DFT results

- BeZn2S3 [R3m]: PBEsol ΔE_f -0.87 eV per atom
- B2 CoZr: MS-B86bl (remark: not the ground state) ΔE_f -0.42 eV per atom [measured: formation enthalpy = -71.6 kJ/mol (298 K, direct synthesis calorimetry)]
- LaNiGe2Si [I4mm]: MS0 (remark: doubtful: it includes the strain energy of another functional's geometry) ΔE_f -0.61 eV per atom
- CdHg2ZnTe4 [Amm2]: vdW-DF3-opt2 (remark: doubtful: it includes the strain energy of another functional's geometry) ΔE_f -0.25 eV per atom